Simulation summary

BaSr3Zn2 (P4mm), Zr substituting for Sr (13-fold site), 1 in 12 / PET-OMat-S (machine-learned potential) / ΔE_sub 1.4 eV
Cs2TaBr3ClI2 (Fmm2) / GGA-PBEsol (remark: doubtful: a missing or small moment may come from starting with too little spin, or none) / density of states within about 0.4 eV of the Fermi energy 0.745 states/eV per atom
Ga6N2PAs3 (#1), O_N (site 2 of 2), 1 of 4 replaced / GGA-PBEsol / ΔE_sub -1.9 eV
WTaS4 (#160), Bi_S (site 4 of 4), 1 of 16 replaced / mBEEF (remark: doubtful: it includes the strain energy of another functional's geometry) / ΔE_sub 2.2 eV
InZnAg (#156), V_In^×, 27-atom supercell, referenced to the pure elements / GGA-PBEsol / E_f 0.5 eV
PdSrSi (#198), (0 0 1)-oriented surface, 9.7 Å slab / vdW-DF / density of states within about 0.2 eV of the Fermi energy 0.587 states/eV per atom
Mo6VNb (#123) / WC / density of states within about 0.4 eV of the Fermi energy 0.561 states/eV per atom
CdCu2SiS4 (#31), Hf_Cu, 1 of 8 replaced / HSE / calculated largest energy gap near the Fermi level 1.130 eV / calculated energy gap between occupied and unoccupied states 0.778 eV / net spin magnetic moment per cell 1 μB / max. atomic spin moment ms 0.407 μB [measured: undoped CdCu2SiS4 (Pmn21): band gap = 2.52 eV (powder, UV/Vis/NIR diffuse reflectance)]